How well do first-principles methods describe C4H12Cu3Mo2N2O10 (P-1)?

Volume
- measured: 9.09 Å³/atom (150 K, diffraction)
- calculated, r2SCAN+U+rVV10: 8.86 Å³/atom